DFT results

GW (G0W0 from PBE) predicts that layered hexagonal aluminium nitride (space group P6₃/mmc) (starting from the P63/mmc structure) has a computed Eg of 4.58 eV. Measurements on AlN (wurtzite, P63mc) find a band gap of 6.2 eV (300 K, direct).
SCAN predicts that PdNiAuZn (space group P4₂22) (remark: doubtful: it includes the strain energy of another functional's geometry) has a total-energy difference E − E(ordered F4̄3m) of 14.44 meV atom⁻¹.
DFT (LDA) predicts that HfSnO₄ (space group Cmmm) (biaxially strained by +3% in the (001) plane) has a static εr of 18.7.
PET-MAD-S 1.6+D3(BJ) (machine-learned potential) gives ordered Hf₀.₇₅Zr₀.₂₅Se₂ (space group C2/m) (ordered P3̄m1 structure) a total-energy difference E − E(ordered C2/m) of -0.257 meV atom⁻¹.
DFT-PBEsol predicts that ordered Si₀.₇₅Ge₀.₂₅O₂ (space group C2/m) has an average Si-site bond length (6 nearest neighbors) of 1.788 angstrom.
r2SCAN0 predicts that Ru4GeSi3 (space group R3) (+1.2% biaxial strain in the (11-20) plane) (remark: doubtful: the step to a band edge, which was taken from another method's bands, may not hold here) has a computed Eg of 1.38 eV.
DFT-PBEsol predicts that RuCu (space group P6̄m2) has a crystallographic density Dx of 10.80 g/cm³, a mean NN distance of 2.606 angstrom, a unit cell dimension a of 2.606 angstrom, a unit cell dimension c of 4.302 angstrom and an average Ru-site bond length (12 nearest neighbors) of 2.616 angstrom.
RPBE predicts that body-centered cubic nickel has a density of states within about 0.2 eV of the Fermi energy of 1.495 states/eV per atom, a Fermi-surface average of vF of 2.911 10⁵ m/s, a spin polarisation near the Fermi level of -67.15 % and a largest local spin magnetic moment μ_spin of 0.560 μB. When Ni (Fm-3m) is measured, the ordered moment is 0.62 μB (for Ni, neutron scattering).
optB86b-vdW predicts that Pt₂Ge (space group P6₃/mmc) (at 3 GPa) has a density of states within about 0.2 eV of the Fermi energy of 0.560 states/eV per atom.
PET-OMat-S (machine-learned potential) predicts that ZrNb4N5 (space group I4/mmm) has a lowest zone-center optical phonon frequency (negative if imaginary) of 11.47 cm^-1.
DFT-PBEsol predicts that PtPdNi₂Si₄ (space group Pm) (biaxially strained by -1.2% in the (100) plane) has a density of states within about 0.4 eV of the Fermi energy of 0.270 states/eV per atom, a strain energy of 3.816 meV atom⁻¹ and an average of the two in-plane principal stresses (tension taken as positive) of -3.652 GPa.
DFT-PBE gives La₅Mn₄AuAl₁₅ (space group I4mm) a largest local spin magnetic moment μ_spin of 3.280 μB.
HSEsol gives calcite-type vanadium(III) borate a largest local spin magnetic moment μ_spin of 1.601 μB.
DFT-PBEsol gives barium vanadium trisulfide (space group P6₃/mmc) (applied [0001]–[11̄00] shear of +4.5%) a density of states within about 0.2 eV of the Fermi energy of 0.719 states/eV per atom, a spin polarisation near the Fermi level of 81.60 %, a largest local spin magnetic moment μ_spin of 0.723 μB, a strain energy of 0.195 meV atom⁻¹ and a shear stress σs of 0.091 GPa.
DFT-PBE predicts that SnMo₂CGe₂ (space group P3m1) has a crystallographic density Dx of 7.957 g/cm³, a mean NN distance of 2.445 angstrom, a unit cell dimension a of 2.998 angstrom, a unit cell dimension c of 12.54 angstrom and an average Mo-site bond length (4 nearest neighbors) of 2.460 angstrom.
WC predicts that RuPt (space group P4/mmm) (biaxially strained by +1.6% in the (001) plane) has a density of states within about 0.2 eV of the Fermi energy of 1.413 states/eV per atom, a Fermi-surface average of vF of 4.594 10⁵ m/s and an average of the two in-plane principal stresses (tension taken as positive) of 6.300 GPa.
DFT-r2SCAN predicts that ZrCl4 (space group P2/c) has a computed minimum direct band gap of 3.984 eV.
GW (G0W0 from PBE) gives rocksalt magnesium selenide (space group Fm3̄m) (+1.5% [110] uniaxial strain, lateral dimensions fixed) a computed Eg of 2.69 eV. Measurements on unstrained MgSe (zincblende, F-43m) find a band gap of 4.0 eV.
DFT-PBEsol gives W3SeO12 (space group P4mm) (at 4 GPa) (remark: doubtful) a mean NN distance of 1.779 angstrom and an average Se-site bond length (5 nearest neighbors) of 1.761 angstrom.
DFT (LDA) gives Li2InFeO4 (space group I-4m2) (+2.4% shear strain between [100] and [001]) a total magnetic moment per atom of 0.33 μB/atom.
DFT-PBE predicts that Cu₂MnPbS₄ (space group I4̄2m) (remark: doubtful: it includes the strain energy of another functional's geometry) has a ΔEf of -0.35 eV atom⁻¹.
DFT-PBE predicts that ordered Si₀.₂₅Ge₀.₇₅ (space group P3m1) (biaxially strained by +2% in the (0001) plane) has a strain energy of 9.027 meV atom⁻¹ and an average of the two in-plane principal stresses (tension taken as positive) of 3.023 GPa.
WC gives InGa3N4 (space group P3m1) a harmonic average of the effective mass of holes over crystal directions of 0.384 mₑ.
WC gives HfTa3O8 (space group C2/m) a density of states within about 0.4 eV of the Fermi energy of 0.429 states/eV per atom.
HSE06@PBE gives silicon(IV) oxide (space group Fddd) (uniaxial strain ε = +1.2% along [001]) a computed minimum direct band gap of 7.512 eV. Measurements on unstrained SiO2 (P42/mnm) find an optical gap of 8.75 eV (single crystal, 290 K, optical absorption threshold).
DFT (LDA) gives NbMo (space group Cmmm) (+3% biaxial strain in the (100) plane, other dimensions held) a density of states within about 0.2 eV of the Fermi energy of 0.675 states/eV per atom, a Fermi-surface average of vF of 7.194 10⁵ m/s, a strain energy of 46.51 meV atom⁻¹ and an average of the two in-plane principal stresses (tension taken as positive) of 14.73 GPa.
PET-OMAD-S (machine-learned potential) predicts that NaLiAsPN4 (space group I-4) has a lowest zone-center optical phonon frequency (negative if imaginary) of 168.3 cm^-1.
PET-OMat-S (machine-learned potential) predicts that Pt3NiGe2Si2 (space group Pm) (remark: without LO-TO splitting) has a highest-frequency Γ mode without LO–TO splitting of 345 cm^-1.
DFT-PBE gives VNb5N6 (space group P-6m2) (+2% biaxial strain in the (11-20) plane) a unit cell dimension a of 2.993 angstrom, a unit cell dimension c of 16.80 angstrom, a crystallographic density Dx of 7.765 g/cm³, a mean NN distance of 2.196 angstrom, a shortest bond length from V to its first coordination sphere of 2.133 angstrom and a longest V bond length in the first coordination shell of 2.181 angstrom.
AM05 gives HfTiV2S8 (space group Cmm2) a total magnetic moment per atom of 0.06 μB/atom.
DFT-PBEsol predicts that ordered W₀.₅Mo₀.₅O₃ (space group P4mm) (at 6 GPa) (remark: without LO-TO splitting) has a highest-frequency Γ mode without LO–TO splitting of 1049 cm^-1.
DFT-PBEsol gives ordered Ga₀.₅Al₀.₅P₀.₇₅As₀.₂₅ (space group Pm) (biaxially strained by +2.4% in the (100) plane) a lowest zone-center optical phonon frequency (negative if imaginary) of 75.32 cm^-1.